Crystal; Symmetry; Case; Theory; Computed direct band gap [eV]; measured
cubic perovskite lanthanum scandate; -; -; HSEsol; 4.126; LaScO3 (Pnma): band gap 6.0 eV (onset of optical conductivity)
AlBN₂; P6̄m2, no. 187; at 3 gigapascals; GW (G0W0@PBE); 3.312; -
SnHfO₄; Cmmm, no. 65; -0.8% (010) biaxial strain; GLLB-SC; 5.067; -
InGaTe2; -; sheet; LDA; 1.338; -
α-GeTe; R3m; +3% biaxial strain in the (0001) plane, other dimensions held; WC; 0.682; -
Pb₂SnS₃; Immm, no. 71; +3% (001) biaxial strain; HSE06; 0.392; -
W₂TeO₉; Cmmm, no. 65; -; PBE; 1.418; -
aluminum antimonide (AlSb); F4̄3m, no. 216; +2% (111) biaxial strain; r2SCAN+SOC; 1.427; unstrained AlSb (zincblende, F-43m): smallest direct gap 2.3 eV (295 K, critical point E0, electroreflectance)
SiSn; Imm2; -; PBE0; 0.935; -
titanium dioxide (anatase); -; +2.4% equibiaxial strain in (001), other strain components zero; PBE0; 4.473; unstrained TiO2 (anatase, I41/amd): smallest direct gap 3.5 eV
monoclinic indium vanadate; C2/m, no. 12; -; PBEsol; 3.019; -
MoW₃Se₄Te₄; Pm, no. 6; [100] axis strained uniaxially by -2.4%; rev-vdW-DF2; 0.884; -
Ge3N4; I-43d; -; PBE; 1.532; -
HgCd₂S₂Se; P3m1, no. 156; -0.8% (0001) biaxial strain; HSE06@PBE; 0.924; -
ordered Ge₂.₅Sn₀.₅N₄; Pm, no. 6; -; r2SCAN0; 3.750; -
Ta₂LiKO₆; R3, no. 146; -1.2% (0001) biaxial strain; PBE; 2.929; -